DFT results

With DFT-HSE06, we obtain for the (100) surface of SnGeSi4 (I-4m2) (8.0 Å film, hydrogen-capped) an electron affinity of 3.30 eV.

Calculations on Y4Al2O (I4/mmm) with DFT-PBEsol yield a density of states within about 0.2 eV of the Fermi level of 0.612 states/eV per atom, a shear modulus (Hill average) of 32.98 GPa, a Young's modulus (Hill average) of 85.85 GPa, an elastic constant C11 of 154.3 GPa, an elastic constant C12 of 43.32 GPa and an elastic constant C13 of 36.31 GPa.

With DFT-HSE06, we obtain for the (112̄0) surface of Ba₂AuCuAs₂ (P6̄m2) (11.0 Å thin film) an electron affinity of 2.97 eV.

Calculations on BaPbHf₂O₆ (Imm2) with DFT-PBEsol yield a mean electronic relative permittivity of 5.381 and a long-wavelength refractive index (mean over directions) of 2.320.

With DFT-r2SCAN, we obtain for the (010) surface of CaAg₃Ga₃ (P2₁/m) (6.5 Å thin film) a density of states within about 0.2 eV of the Fermi level of 0.360 states/eV per atom.

Calculations on Co₃GaAl₂ (P4/mmm) with DFT-PBEsol yield a bulk modulus of 197 GPa.

Calculations on Sb₅Se₅S₂ (C2/m) with DFT-r2SCAN yield a density of states within about 0.4 eV of the Fermi level of 0.293 states/eV per atom.

Calculations on CsTl₄I₅ (Immm) with GAM yield a mean electron mass of 0.50 m_e.

With DFT (LDA), we obtain for a neutral Al interstitial in In2Ga3Al2Sb7 (Imm2) (28-atom cell) (remark: doubtful) a net spin moment of the cell of 0.000 μB and a largest spin moment on one atom of 0.000 μB.

Calculations on the (100) surface of Y5AsSb4 (I4/mmm) (8.6 Å film) with DFT (LDA) yield a work function of 4.18 eV.

Calculations on the point defect Sn(Sb) (site 1 of 2) in Pd₁₂InSb₃ (P4/mmm) (1/6 substitution) with r2SCAN+SOC yield a density of states within about 0.4 eV of the Fermi level of 0.382 states/eV per atom.

Calculations on the (010) surface of CrCo₅ (Cm) (4.9 Å thin film) with DFT-PBEsol yield a surface energy of 3.17 J/m2.

Calculations on Ti₆AlSnC₂ (Fm3̄m) with DFT-PBEsol yield an energy of formation of -0.67 eV/atom.

In the lab, bulk BaZrN2 (P4/nmm) shows a smallest direct gap of 1.99 eV (298 K, diffuse reflectance). With DFT-HSE06, we obtain for the (100) surface of BaZrN₂ (P4/nmm) (6.2 Å thin film) a calculated smallest direct gap of 1.825 eV.

With vdW-DF3-opt2, we obtain for a 2D form of h-W₂N₃ (1 monolayer) a cleavage energy of 0.46 J/m2.

With DFT-r2SCAN, we obtain for RuNiCu2Al4 (Amm2) a lattice constant a of 3.026 Å, a lattice constant b of 5.745 Å and a lattice constant c of 11.68 Å.

With GW (G0W0@r2SCAN), we obtain for InAl₃As₂Sb₂ (Cm) a calculated widest gap near the Fermi level of 1.272 eV and a calculated gap between filled and empty levels of 1.272 eV.

With PET-OMat-S (machine-learned potential), we obtain for a neutral Sn vacancy (5-fold site) in Ca2Pt4ZnSn3 (P-4m2) (30-atom cell, from the pure elements) (remark: doubtful: it relaxed to a cell whose proportions differ from the given one's by over 8%) a defect formation energy of 1.90 eV.

Calculations on the (110) surface of Pd₂InGa (P4/mmm) (6.5 Å thin film) with DFT-r2SCAN (remark: doubtful) yield a density of states within about 0.2 eV of the Fermi level of 0.599 states/eV per atom.

With DFT-HSE06, we obtain for the point defect P(Sb) (site 2 of 4) in Ga₂Al₃AsSb₄ (P1) (1/12 substitution) a calculated widest gap near the Fermi level of 1.142 eV and a calculated gap between filled and empty levels of 1.142 eV.

Calculations on the (100) surface of CsNaPtAs₂ (Cmcm) (10.2 Å thin film) with HISS yield a calculated band gap of 1.11 eV.

With r2SCAN+rVV10, we obtain for the (10-10) surface of La3CrAl3Ge2 (P-62m) (12.4 Å film) a work function of 2.69 eV.

Calculations on Y2ScAlN4 (I-4) with DFT-PBEsol yield a mean electronic relative permittivity of 6.523 and a long-wavelength refractive index (mean over directions) of 2.554.

Calculations on the (100) surface of Ta₉Nb₂ (C2/m) (7.7 Å thin film) with rev-vdW-DF2 yield a calculated band gap of 0.00 eV.

Calculations on the point defect Ti(Ge) (site 2 of 2) in 4H-Ge (P6₃/mmc) (1/32 substitution) with DFT-r2SCAN yield a calculated widest gap near the Fermi level of 0.286 eV and a calculated gap between filled and empty levels of 0.286 eV.

Calculations on the (110) surface of B2 BeCu (15.1 Å thin film) with DFT (LDA) yield a calculated band gap of 0.00 eV.

With DFT-PBEsol, we obtain for MnFe3Co3 (Fmm2) a bulk modulus of 215 GPa.

With DFT-PBEsol, we obtain for Ag2HgGeS2Te2 (C2) an energy of formation of -0.13 eV/atom.

Calculations on the (10-10) surface of TiPd2In (P63/mmc) (3.8 Å film) with DFT-HSE06 yield a density of states within about 0.2 eV of the Fermi level of 0.775 states/eV per atom.

Calculations on the neutral point defect V(Li) (site 2 of 3) in Li₅CuO₄ (C2/m) (pure-element reservoirs, 40-atom supercell) with DFT-HSE06 (remark: doubtful: it includes the strain energy of another functional's geometry) yield a defect formation energy of 4.59 eV.

Calculations on the (100) surface of MgAu₈Ga₂ (C2/m) (14.2 Å thin film) with DFT-HSE06 yield a density of states within about 0.2 eV of the Fermi level of 0.210 states/eV per atom.

Calculations on PtSSe (Cm) with rVV10 yield a bulk modulus of 50 GPa.